Simulation summary

compound & space group & theory & electron-phonon resistivity at 300 K [uOhm cm] & measured \\
\hline
La₂Ni₂Zn & Immm, no. 71 & DFT (r2SCAN) & 78.8 & - \\
Zr₂AsTe & P6₃/mmc, no. 194 & DFT (r2SCAN) & 40.2 & - \\
Ni2Zn3 & P4/m & DFT (r2SCAN) & 7.6 & - \\
LaPtSi & P-6m2, no. 187 & DFT (r2SCAN) & 49.9 & LaPtSi (I41md): resistivity 230 μΩ cm (polycrystal, 300 K, four-probe a.c. bridge) \\
CaZrB₄ & P6/mmm, no. 191 & DFT (r2SCAN) & 16.7 & - \\
ThZnSi & P63/mmc & DFT-PBEsol & 16.6 & - \\
D022 TaPd3 & I4/mmm & DFT (r2SCAN) & 9.8 & - \\
AlB2-type ScB₂ & - & DFT (r2SCAN) & 8.7 & resistivity 55 μΩ cm (293 K, approximate, read from a figure) \\
MgPd₂Cd₂ & I4/mmm, no. 139 & DFT (r2SCAN) & 7.6 & - \\
HoCuAl₂ & Cmcm, no. 63 & DFT (r2SCAN) & 31.3 & - \\
KCo₂P₂ & I4/mmm, no. 139 & DFT (r2SCAN) & 17.7 & - \\
LaRh2B2 & I4/mmm & DFT-PBEsol & 18.6 & - \\
Hf₃CdC & Pm-3m, no. 221 & DFT-PBEsol & 27.3 & - \\
Hf4C3N & Pm-3m & DFT-PBEsol & 13.2 & - \\
CaCu₂Si & P6₃/mmc, no. 194 & DFT (r2SCAN) & 12.1 & - \\
NiCuBe₃Zn & R3m, no. 160 & DFT (r2SCAN) & 11.3 & - \\